Simulation summary

According to PET-OMat-S (machine-learned potential), monoclinic Ga2PAs (Pm, monoclinic) has a volume per atom of 22.3 A^3/atom.
Experiment gives ReO3 (Pm-3m) a volume of 13.02 Å³/atom (diffraction). At the DFT-PBEsol level, cubic ReO3 (Pm-3m, cubic) (remark: doubtful) shows a volume per atom of 13.4 A^3/atom.
According to rigid-ion Morse (force field), orthorhombic ZrTiO4 (Pmn21, orthorhombic) (-0.5% biaxial strain in the (001) plane) has a volume per atom of 11.6 A^3/atom.
According to WC, trigonal Cd2MgF6 (P-3m1, trigonal) has a volume per atom of 12.0 A^3/atom.
According to PET-OMat-S (machine-learned potential), LaLuO3 (P3m1) (+1% biaxial strain in the (0001) plane) has a volume per atom of 14.8 A^3/atom.
As measured, unstrained CuS (P63/mmc) has a volume of 16.97 Å³/atom (diffraction). According to revPBE, hexagonal CuS (+3.6% uniaxial strain along [0001]) has a volume per atom of 18.4 A^3/atom.
According to DFT-PBEsol, orthorhombic Zr2MoRu3Si3 (Amm2, orthorhombic) (-2% uniaxial strain along [100]) has a volume per atom of 14.9 A^3/atom.
According to DFT-PBE, monoclinic SnCO4 (C2, monoclinic) (at 7.5 GPa) has a volume per atom of 10.6 A^3/atom.